Simulation summary

Cd₃Zn₃SeTe₅ [P3m1], 1.5 GPa by DFT-LDA -> volume 27.9 Å³/atom
In₃AlP₃As [Amm2] by PET-MAD-S 1.6 (machine-learned potential) -> volume 25.0 Å³/atom
Sr₂IrCuC [P4/mmm] by r²SCAN -> volume 22.9 Å³/atom
spinel cadmium aluminate [Fd3̄m] by r²SCAN -> volume 10.5 Å³/atom
MoSSe [Cm], biaxial ε_∥ = +0.75%, (100) plane by HSE06+D3(BJ) -> volume 17.9 Å³/atom
CaLaAgSeTe2 [Cmcm] by PET-OMat-S (machine-learned potential) -> volume 29.7 Å³/atom
Janus SnSSe [P3m1], uniaxially strained by +2% along [112̄0] by DFT-LDA -> volume 23.1 Å³/atom
Mg₂NF [R3̄m] by r²SCAN -> volume 11.0 Å³/atom; vs expt.: Mg2NF (I41/amd): volume 11.00 Å³/atom (diffraction)
Y₃AlN [Pm3̄m], biaxial ε_∥ = +0.8%, (111) plane by PET-OMAD-S (machine-learned potential) -> volume 21.4 Å³/atom
RaMgAsH [P3m1] by HSE -> volume 23.9 Å³/atom
ZrNbMoCu [F4̄3m] by TM -> volume 16.7 Å³/atom
magnesium indium sulfide [P4̄2m] by PET-OMat-S (machine-learned potential) -> volume 26.0 Å³/atom; vs expt.: MgIn2S4 (Fd-3m): volume 21.80 Å³/atom (diffraction)
Li₂ScO₆I [R3̄], 8 GPa by vdW-DF-C09 -> volume 10.2 Å³/atom
RuPt [P4/mmm] by MS-PBEl -> volume 14.1 Å³/atom
Ti3S3Se2Te [R3], +1.2% uniaxial strain along [0001] by rVV10 -> volume 22.4 Å³/atom
In3AlS6 [R3] by HSE12s+SOC -> volume 20.6 Å³/atom
As2S3 [Pnma] by r2SCAN+D3(BJ)-ATM -> volume 22.1 Å³/atom; vs expt.: As2S3 (P21/c): volume 23.38 Å³/atom (diffraction)
ScCu₂Si₂ [I4/mmm] by vdW-DF2 -> volume 15.8 Å³/atom
Ca₂Pt₃Zn [R3̄m] by HSE12s -> volume 18.5 Å³/atom
KAlSeS [C2] by WC -> volume 31.9 Å³/atom
CuHg₂InTe₄ [Cm], biaxial ε_∥ = +2.4%, (010) plane by MACE-MPA-0 (machine-learned potential) -> volume 35.0 Å³/atom
NiPdAg₂O₄ [P2/m], biaxial ε_∥ = +1%, (001) plane by GGA-PBEsol -> volume 12.5 Å³/atom
Ba2TlTaO6 [Fm-3m], +1.6% uniaxial strain along [001] by r2SCANh -> volume 15.0 Å³/atom
Hf₆ZrTiPd₄ [I4mm] by PET-MAD-S 1.6 (machine-learned potential) -> volume 19.0 Å³/atom
TaRh2Al [P4/mmm] by DFT-LDA -> volume 14.0 Å³/atom
ScSi2 [Cmcm] by r2SCAN+SOC -> volume 16.8 Å³/atom; vs expt.: ScSi2 (P6/mmm): volume 14.97 Å³/atom (diffraction)
LiVCoAl [F-43m], -2.4% biaxial strain in the (001) plane by GGA-PBEsol -> volume 11.3 Å³/atom
LaSi₂TaO₈ [I4̄] by r²SCAN -> volume 10.6 Å³/atom
In₅NP₃As [Imm2], uniaxially strained by -3% along [100] by GFN1-xTB (tight binding) -> volume 24.4 Å³/atom
In₂GaAs₃ [Imm2] by DFT-LDA -> volume 25.6 Å³/atom
Mo₃N₂ [R3̄m] by GGA-PBEsol -> volume 11.0 Å³/atom
K2TiRuO6 [Fm-3m] by GGA-PBEsol -> volume 11.5 Å³/atom